Simulation summary

Task: estimate the GGA-PBEsol result for CdHg2S2Se in Cmc21.
Answer: computed band-gap energy 0.00 eV

Task: estimate the GGA-PBEsol result for Pb3Zn2STe4 in R3m.
Answer: computed band-gap energy 0.00 eV

Task: estimate the GGA-PBEsol result for Ba4CuAgSi6 in Fmm2.
Answer: computed band-gap energy 0.00 eV

Task: estimate the r²SCAN result for Co3Si in P63/mmc (+1% uniaxial strain along [0001]).
Answer: computed band-gap energy 0.00 eV
Measurements on unstrained Co3Si (phase not stated) find a band gap of 0 eV (metallic, no gap).

Task: estimate the MN12-SX result for C5H3Cl2HgI2N in C2/c.
Answer: computed band-gap energy 3.17 eV

Task: estimate the r2SCANh result for SnPb2TeO4Br2 in Amm2 (+2.4% biaxial strain in the (100) plane).
Answer: computed band-gap energy 2.37 eV

Q: What does PBEsol+SOC give for Rh3NiCu2 in P4mm?
A: The computed band-gap energy is 0.00 eV.

Q: What does GGA-PBEsol give for MgIrRuFeC in Pmmm (remark: not the ground state)?
A: The computed band-gap energy is 0.00 eV.

Task: estimate the rSCAN result for EuRhGe3 in I4mm.
Answer: computed band-gap energy 0.00 eV

Q: What does BEEF-vdW give for Mn5CoSn6 in Immm?
A: The computed band-gap energy is 0.00 eV.

Task: estimate the r²SCAN result for α-CsPbBr3 (-0.5% uniaxial strain along [110]).
Answer: computed band-gap energy 2.04 eV

Task: estimate the HSE result for wolframite-type NiMoO4.
Answer: computed band-gap energy 3.10 eV
In the lab, it shows a band gap of 1.7 eV (polycrystal, 295 K, optical reflectance edge).

Task: estimate the r²SCAN result for Mg3HgZn3S7 in R3m.
Answer: computed band-gap energy 1.66 eV

Q: What does r²SCAN give for Mg3ZnSe3Te in Pm?
A: The computed band-gap energy is 2.57 eV.

Task: estimate the HSE result for MgPb4SSe4 in I4/m (+1% biaxial strain in the (001) plane).
Answer: computed band-gap energy 1.37 eV

Task: estimate the HSE result for A15 Nb3Ge.
Answer: computed band-gap energy 0.00 eV
In the lab, Nb3Ge (Pm-3n) shows a band gap of 0 eV (A15, a metal, no gap).

Task: estimate the DD-r2SCANH result for Hf2Ni2AlAs in I-42d (+1% uniaxial strain along [001]).
Answer: computed band-gap energy 0.83 eV

Task: estimate the SCAN0 result for Hf2TiSiO8 in P2/m (at 6 GPa).
Answer: computed band-gap energy 4.89 eV

Task: estimate the LDA result for Ba3GeS4 in P4/mmm.
Answer: computed band-gap energy 1.35 eV

Task: estimate the HSE06+D3(BJ) result for C6Cl4S4 in P21/c (+2.4% uniaxial strain along [001]).
Answer: computed band-gap energy 2.02 eV

Task: estimate the HSE result for NaSrRhF6 in P312 (+2.4% biaxial strain in the (0001) plane, other dimensions held).
Answer: computed band-gap energy 4.61 eV

Q: What does vdW-DF2 give for Ba4MgAgSn4 in Cm?
A: The computed band-gap energy is 0.00 eV.

Q: What does HSE give for Ca2MnI6 in P-31m (at 0.5 GPa)?
A: The computed band-gap energy is 4.06 eV.

Task: estimate the HSE result for ScRh2NiB in P4/mmm.
Answer: computed band-gap energy 0.00 eV

Task: estimate the evGW0@r2SCAN result for In7GaSe4S4 in P3m1 (+3% biaxial strain in the (0001) plane).
Answer: computed band-gap energy 0.96 eV

Task: estimate the HSE result for MgZnPb in P63/mmc.
Answer: computed band-gap energy 0.00 eV

Q: What does PBEsol+SOC give for Cu2NiMoO6 in R3?
A: The computed band-gap energy is 0.00 eV.

Q: What does HSEsol give for Mg2Ti2Ir2InAl in P-4m2 (+1% biaxial strain in the (001) plane)?
A: The computed band-gap energy is 1.26 eV.

Q: What does AM05 give for Hf5Si3 in P63/mcm?
A: The computed band-gap energy is 0.00 eV.

Q: What does r²SCAN give for Mn2Fe3Pd2 in I4mm?
A: The computed band-gap energy is 0.00 eV.

Q: What does WC give for Cd4ZnO5 in R3m (at 4 GPa)?
A: The computed band-gap energy is 0.00 eV.
Experimentally, Cd0.8Zn0.2O (alloy, Fm-3m) has an optical gap of 2.52 eV (film, Optical gap).

Task: estimate the DD-PBE0 result for KNbO3 in Pm-3m (+3% uniaxial strain along [001], other dimensions held).
Answer: computed band-gap energy 2.60 eV